Simulation summary

| Compound | Space group | Method | Remark | Result | experiment |
|---|---|---|---|---|---|
| potassium titanium fluoride (K<sub>2</sub>TiF<sub>6</sub>) | P-3m1 | PBE | doubtful | reciprocal of the direction-averaged inverse hole effective mass 5.978 mₑ | - |
| B2 CsI | - | GW (G0W0@LDA) | - | calculated band gap 5.48 eV | band gap = 6.2 eV |